Simulation summary

the RhIrO4(0 1 0) surface (Cmmm) (9.5 Å slab) was studied in DFT-PBEsol, where its E_surf equals 1.36 J m⁻². Ga2AlAsSb2 (Imm2) was studied in DFT-r2SCAN, where its heat of formation equals -0.31 eV/atom. Within PBE+D4, the Ga2AlAs3(11-20) surface (P3m1) (4.1 Å slab) is found to have a CBM depth below vacuum of 3.46 eV. Within rev-vdW-DF2, an ultrathin sheet of ordered W0.5Mo0.5Te2 (Pmma) (3 layers thick) is found to have a cleavage energy E_cl of 0.38 J m⁻². Within LAK, an As atom occupying a Si lattice site (next to 3 Mo, 5 Si and 2 W) in W2MoSi6 (C2/m) (sublattice concentration 1/18) is found to have an electronic density of states near the Fermi level (within about 0.4 eV) of 0.133 states/eV per atom. V substituting for Mo (site 3 of 3) in WMo3S4Se4 (Cm) (8.33% V) was studied in HSEsol (remark: doubtful), where its total magnetic moment per cell equals 0.500 μB and its largest local spin magnetic moment μ_spin equals 0.385 μB. A neutral In vacancy in Cu2InScO4 (P-3m1) (32-atom cell, chemical potentials of the pure elements) was studied in SevenNet-l3i5 (machine-learned potential), where its formation energy E_f equals 5.57 eV. An ultrathin sheet of tungsten disulphide (WS2) (P63/mmc) (2 layers thick) was studied in DFT-HSE06, where its CBM depth below vacuum equals 3.72 eV. Experiment gives WS2 (R3m) an electron affinity of 3.62 eV (film, 1 layer, inverse photoemission with UPS). the ordered In0.5Ga0.5Bi(11-20) surface (R-3m) (8.5 Å slab) was studied in PW91 (remark: doubtful), where its electronic density of states near the Fermi level (within about 0.2 eV) equals 0.543 states/eV per atom. TaReSi4 (C2/m) was studied in DFT-PBE, where its cell length a equals 8.560 Å, its unit-cell parameter b equals 3.228 Å, its lattice parameter c equals 6.518 Å, its theoretical density equals 9.558 g/cm³, its average distance from each atom to its closest neighbor equals 2.635 Å and its conventional unit cell angle β equals 112.3 °. the ordered Sn0.5Si0.5O2(1 0 0) surface (P-421m) (6.7 Å slab) was studied in DFT (LDA), where its CBM depth below vacuum equals 6.03 eV. Within DFT (LDA), TiNiSi4 (R-3m) is found to have an electronic density of states near the Fermi level (within about 0.2 eV) of 0.343 states/eV per atom. alpha-copper indium selenide was studied in PET-OMAD-S (machine-learned potential), where its cell volume per atom equals 24.1 Å³/atom. In the lab, CuInSe2 (I-42d) shows a volume of 24.29 Å³/atom (diffraction). Within r2SCAN+rVV10, a neutral O vacancy (site 2 of 16) in Ba3SrMo4O16 (P1) (24-atom cell, chemical potentials of the pure elements) is found to have a formation energy E_f of 5.35 eV. Within DFT-PBEsol, the rutile manganese difluoride(0 0 1) surface (P42/mnm) (8.3 Å slab) (remark: not the ground state) is found to have an E_surf of 0.61 J m⁻². Within DFT-PBE, rock-salt sodium fluoride is found to have a cell volume per atom of 12.9 Å³/atom. Measurements on NaF (Fm-3m) find a volume of 12.49 Å³/atom (341 K, diffraction). Within SCAN, a neutral Sb vacancy in Mg4AlSb (R-3m) (periodic cell with 24 atoms) (remark: doubtful) is found to have an electronic density of states near the Fermi level (within about 0.4 eV) of 0.290 states/eV per atom. Within PW91, the FeB-type hafnium monosilicide(1 0 0) surface (Pnma) (13.8 Å slab) is found to have an electronic density of states near the Fermi level (within about 0.2 eV) of 0.473 states/eV per atom. Within HSE06@PBE, the hexagonal germanium oxide(0001) surface (9.4 Å slab) is found to have a calculated smallest direct gap of 4.925 eV. In experiments on bulk GeO2 (hexagonal, quartz type, P3121), the band gap is 6.6 eV. ordered Mg0.5Zn0.5O (Pm) was studied in DFT-PBE, where its cell volume per atom equals 9.9 Å³/atom. ordered Al0.25Ga0.75P (P-43m) was studied in PET-MAD-S 1.6 (machine-learned potential), where its Hill-averaged shear modulus G_H equals 48.82 GPa, its E_VRH equals 121.4 GPa, its highest Gamma-point phonon wavenumber of the calculated cell equals 423.5 1/cm, its mixing enthalpy with respect to F-43m GaP and F-43m AlP equals 1.391 meV/atom, its polycrystalline Poisson's ratio ν (Hill average) equals 0.243 and its empirically estimated Vickers hardness equals 7.371 GPa. Within DFT-PBEsol, ordered Sn0.625Si0.375 (P-43m) is found to have a cell volume per atom of 30.1 Å³/atom. K3AgCrSeO8 (P3m1) was studied in HSEsol (remark: doubtful: it includes the strain energy of another functional's geometry), where its mixing enthalpy with respect to P-3m1 K3AgCr2O8 and P-3m1 K3AgSe2O8 equals -0.019 meV/atom. Within DFT-PBEsol, the (0001) face of tripotassium phosphide (K3P) (P63/mmc) (9.7 Å slab) is found to have an E_vac − E_VBM of 2.05 eV.